First-principles data

HLE16 gives neutral F at an interstitial site (Fᵢ) in K3 Nb1 O9 Ta2 in Cmmm (30 atoms/cell) a theoretical widest gap near the Fermi level of 1.549 eV and a theoretical gap between filled and empty levels of 1.549 eV. r²SCAN gives a film, in (110) orientation, of In4 Ti5 (approximately 7 Å thick) a density of states within about 0.2 eV of the Fermi level of 1.126 states/eV per atom. LDA predicts that Cd6 S1 Se4 Te1 in C222 (remark: doubtful: the gap is so narrow that the bands may be inverted) has a hole mass (harmonic mean over directions) of 0.113 m_e. PBEsol gives the (100) surface of zircon-type HoCrO₄ (film 10.7 angstroms in thickness) (remark: doubtful) a work function of 4.74 eV. PBEsol gives Ge1 Hf1 O3 in R3m a lowest optical phonon at the zone centre (negative if imaginary) of 160.9 cm⁻¹. HSE06 predicts that Sb substituting for Nb (Sb_Nb) (site 3 of 4) in C1 N6 Nb4 Ta3 in I4mm (dopant: Sb, 25%) has a density of states within about 0.4 eV of the Fermi level of 0.353 states/eV per atom. PET-MAD-S 1.6 (machine-learned potential) gives Ga substituting for In (Ga_In) (site 1 of 3) in Co1 In6 in P4/mmm (1/24 substitution) a substitution energy of 0.19 eV. PBEsol predicts that Ge4 La1 Sr1 in I4̄m2 has a density of states within about 0.4 eV of the Fermi level of 0.394 states/eV per atom. HSE12s gives a neutral missing O atom (V_O) (site 3 of 3) in hexagonal LiMnBO₃ (36 atoms/cell) (remark: not the ground state) a theoretical widest gap near the Fermi level of 3.171 eV, a theoretical gap between filled and empty levels of 3.171 eV, a net spin moment of the cell of 30 μB and a largest spin moment on one atom of 4.497 μB. r²SCAN gives Ca6 Hf1 O8 in Fm3̄m a hole mass (harmonic mean over directions) of 1.347 m_e, a shear modulus (Hill average) of 74.72 GPa, a Young's modulus (Hill average) of 182.8 GPa, an elastic constant C11 of 209.5 GPa, an elastic constant C12 of 60.15 GPa and an elastic constant C44 of 74.73 GPa. LDA gives Se substituting for Ag in delafossite AgInO2 in R-3m (1 in 16) (remark: doubtful: it includes the strain energy of another functional's geometry) a substitution energy of 0.50 eV. HSE06 gives Se substituting for Br (6-fold site) in CsLi2BaBr5 in P4/mmm (1 in 20) (remark: doubtful: the run may have ended in a false, metastable or unconverged electronic or spin state) a theoretical widest gap near the Fermi level of 3.709 eV and a theoretical gap between filled and empty levels of 0.000 eV. PBEsol predicts that a neutral Ta-on-vanadium antisite defect (Ta_V) in Mo2 Ta1 V1 W4 in P4̄m2 (32-atom cell, μi = μi(pure element)) has a formation energy of -0.06 eV. PET-OMAD-S (machine-learned potential) gives the (101̄0) surface of In2 Mg1 Sc3 in P3̄m1 (film 4.3 angstroms in thickness) a surface energy of 1.24 J/m2. PBEsol predicts that the (112̄0) surface of Co2 Fe2 Mn3 in R3m (film 3.6 angstroms in thickness) (remark: doubtful) has a work function of 4.16 eV. r2SCAN+D3(BJ) gives As substituting for Se (As_Se) in S2 Se2 V1 Zr1 in P3̄m1 (dopant: As, 12.5%) a density of states within about 0.4 eV of the Fermi level of 0.353 states/eV per atom, a spin polarisation near the Fermi level of 60.72 %, a net spin moment of the cell of 3.635 μB and a largest spin moment on one atom of 1.388 μB. In the lab, Ti3AlC (Pm-3m) shows a Poisson's ratio of 0.25 (powder). HSE06 gives P-Ti₃AlC a Poisson's ratio (Hill average) of 0.219, a longitudinal speed of sound in a polycrystal of 8.797 km/s, a transverse speed of sound in a polycrystal of 5.277 km/s and an elastic Debye temperature of 716.9 K. r2SCAN+rVV10 gives Cd substituting for In (site 2 of 2) in YSc2In3Te6 in C2/m (1 in 9) a theoretical gap between filled and empty levels of 0.000 eV. HSE06 predicts that O5 Ru1 W1 in Pmma has a density of states within about 0.4 eV of the Fermi level of 0.184 states/eV per atom. PBEsol predicts that Ba1 Pd1 Sn1 in P2₁3 has a lattice constant a of 7.078 Å, a density of 6.788 g/cm³, a mean distance to the nearest neighbour of 2.809 Å and a shortest distance between two atoms of 2.570 Å. HSE06 predicts that O substituting for N (next to 1 Al and 5 Sc) in YSc3Al2N6 in Cm (8.33% O) has a theoretical widest gap near the Fermi level of 1.624 eV and a theoretical gap between filled and empty levels of 0.000 eV. r2SCAN+D3(BJ)-ATM gives N substituting for O (N_O) (4-fold site) in Ba1 O8 Se2 Sr1 in R3̄ (dopant: N, 3.12%) a net spin moment of the cell of 1 μB and a largest spin moment on one atom of 0.624 μB. PBEsol gives neutral B at an interstitial site (Bᵢ) in Cu3 Ni3 Ti2 in R32 (32 atoms/cell) a density of states within about 0.4 eV of the Fermi level of 0.457 states/eV per atom. HSE06 predicts that Sb substituting for Ge in Mg3Sc3CuGe2 in P31m (1 in 6) (remark: doubtful: it includes the strain energy of another functional's geometry) has a substitution energy of 0.11 eV.